Simulation summary

r²SCAN run on tetragonal SiS₂, +0.8% (110) biaxial strain finished: V/N = 22.5 Å³/atom; vs observed: unstrained SiS2 (I-42d): volume 21.34 Å³/atom (diffraction)
HISS run on HfZr2Ru3Fe3Si3 in Imm2 finished: V/N = 13.6 Å³/atom
PET-OMat-S (machine-learned potential) run on CsRbHCl in #160 finished: V/N = 36.0 Å³/atom
Stillinger-Weber (force field) run on Zn₂Hg₂SeTe₃ in #156 finished: V/N = 29.6 Å³/atom
PBEsol run on intermetallic TaMoZnPt in #47 finished: V/N = 15.2 Å³/atom
MACE-MPA-0 (machine-learned potential) run on Hg₂MnZnS₂Se₂ in #1, +1.5% (001) biaxial strain finished: V/N = 26.1 Å³/atom
CHGNet 0.3.0 (machine-learned potential) run on 4H-ZnS in P63mc finished: V/N = 20.2 Å³/atom; vs observed: volume 19.81 Å³/atom (4-layer polytype, diffraction)
HSE06 run on BaCu₂GeSe₄ in #23, +0.75% (001) biaxial strain finished: V/N = 26.6 Å³/atom
HSE06 run on CuGa₃P₂S₂ in #115 finished: V/N = 19.7 Å³/atom
PBEsol run on cesium rubidium copper phosphide Cs₃RbCu₂P₂ in #6, -1.2% (100) biaxial strain finished: V/N = 30.3 Å³/atom
HSEsol run on Sr₂Cr₃As₂O₂ in #119, -3% (001) biaxial strain finished: V/N = 16.3 Å³/atom
PBEsol run on vanadium tungsten carbide V₂W₃C₅ in #38 finished: V/N = 9.8 Å³/atom
rev-vdW-DF2 run on intermetallic ZrRuCuZn in #47 finished: V/N = 15.3 Å³/atom
PBEsol run on TiGeO₄ in #119, -2% (001) biaxial strain finished: V/N = 10.9 Å³/atom
PBEsol run on intermetallic Ti₄Co₇Ni in #10, under 10 GPa finished: V/N = 11.3 Å³/atom
r²SCAN run on cesium magnesium lead telluride Cs₂MgPbTe₄ in #121 finished: V/N = 40.8 Å³/atom
r²SCAN run on strontium magnesium zinc silicide SrMgZn₂Si₂ in #164 finished: V/N = 20.2 Å³/atom
vdW-DF3-opt2 run on Cd2YBiO6 in R3 finished: V/N = 14.1 Å³/atom
HSE06 run on Ba2Te2SeS3 in Fmm2 finished: V/N = 29.2 Å³/atom
r²SCAN run on intermetallic Rh₃Al₅ in #99 finished: V/N = 14.6 Å³/atom
TPSS run on Al₃PAs₂ in #119, +1% (001) biaxial strain finished: V/N = 22.6 Å³/atom
PBEsol run on CaIr₂BP in #107 finished: V/N = 14.4 Å³/atom
r²SCAN run on Pt3Cd2Cu in P-3m1 finished: V/N = 15.9 Å³/atom
r2SCAN+D4 run on Na2Ga2OSe3 in C2 finished: V/N = 21.9 Å³/atom
r2SCAN+rVV10 run on copper gold bismuth selenide Cu₂AuBiSe₄ in #121 finished: V/N = 24.4 Å³/atom
rev-vdW-DF2 run on intermetallic Ba₂MgIn₃ in #8 (remark: doubtful: the cell isn't fully relaxed) finished: V/N = 33.4 Å³/atom
PBEsol run on intermetallic TaCr₂Mn in #216 finished: V/N = 12.5 Å³/atom
r²SCAN run on intermetallic AgSnBi in #216 finished: V/N = 27.4 Å³/atom
HISS run on zirconium oxide Zr₃O in #167 finished: V/N = 17.8 Å³/atom; vs observed: volume 17.83 Å³/atom (diffraction)
PBEsol run on scandium titanium bismuth antimonide Sc₂Ti₂BiSb in #107 finished: V/N = 20.8 Å³/atom
r²SCAN run on titanium vanadium boride TiVB₄ in #191, 2/2 superlattice finished: V/N = 8.1 Å³/atom
HSE06 run on intermetallic Pd₃In in #221, +2% [001] uniaxial strain finished: V/N = 16.1 Å³/atom